First-principles data

crystal & space group & experimental value & method & calculated band gap [eV] \\
\hline
ordered In₀.₂Ga₀.₈N & Imm2, #44 & In0.2Ga0.8N (alloy, P63mc): band gap 2.58 eV (film, 51 nm, band-edge photoluminescence peak) & r²SCAN+rVV10 & 1.34 \\